Cu<sub>2</sub>W in I4/mmm, No. 139 / DFT-PBEsol / mean atomic volume: 12.8 Å³ per atom
CrNi3Zn2 in P4/mmm, on the lattice of MoNi3Zn2 / DFT-HSE06 / electronic density of states near the Fermi level (within about 0.2 eV): 0.511 states/eV per atom
CuLiAuPSe<sub>4</sub> in I-4, No. 82, uniaxial strain ε = +0.5% along [001] / DFT-HSE06 / a: 5.746 angstrom / c: 10.86 angstrom / density ρ: 5.688 g/cm3 / mean nearest-neighbour distance: 2.344 angstrom / distance from copper to the closest atom in its first coordination shell: 2.425 angstrom / maximum distance from Cu to its first-shell neighbors: 2.425 angstrom
RhTa<sub>5</sub> in P4/mmm, No. 123 / r2SCAN+SOC / electronic density of states near the Fermi level (within about 0.2 eV): 0.789 states/eV per atom
GaAlN2 in R3m, -1% biaxial strain in the (10-10) plane / DFT-r2SCAN / lowest ω<sub>opt</sub>(Γ) (< 0 if imaginary): 116.0 cm^-1 / mean clamped-ion dielectric constant: 4.766 / long-wavelength refractive index n<sub>∞</sub> averaged over polarisation directions: 2.183; vs experiment: Al0.5Ga0.5N (alloy, P63mc): electronic permittivity 4.4 (film, in the basal plane, infrared ellipsometry)
LiCo2GaSe4 in I-42m / DFT-PBEsol / E<sub>form</sub>: -0.40 eV/atom
SnCuPd<sub>2</sub> in I4/mmm, No. 139, -1.5% isotropic strain within the (010) plane / DFT-r2SCAN / electronic density of states near the Fermi level (within about 0.2 eV): 0.385 states/eV per atom / average electron speed at the Fermi level: 8.163 10⁵ m/s / total energy per atom referenced to zero strain: 1.798 meV/atom / average in-plane stress (tensile positive): -1.352 GPa
H2Mg2O3 in P-3m1 / vdW-DF-cx / lowest ω<sub>opt</sub>(Γ) (< 0 if imaginary): 160.4 cm^-1
Zn<sub>2</sub>SrO<sub>3</sub> in Immm, No. 71, -4.5% isotropic strain within the (001) plane / RS-DDH / computed minimum direct band gap: 4.095 eV
Hg<sub>8</sub>SSe<sub>7</sub> in P3m1, No. 156, keeping the Cd<sub>8</sub>SSe<sub>7</sub> lattice / DFT-r2SCAN / mean nearest-neighbour distance: 2.634 angstrom / average nearest-neighbor distance at the 4-coordinate Hg site: 2.643 angstrom
SbGa<sub>3</sub>P<sub>2</sub>As<sub>2</sub> in P3m1, No. 156, pressure: 4 GPa / DFT-HSE06 / electronic density of states near the Fermi level (within about 0.2 eV): 0.165 states/eV per atom
Ru<sub>2</sub>MoW in Cmmm, No. 65, keeping the WMoPt<sub>2</sub> lattice / HSE12 / electronic density of states near the Fermi level (within about 0.2 eV): 0.860 states/eV per atom / average electron speed at the Fermi level: 5.331 10⁵ m/s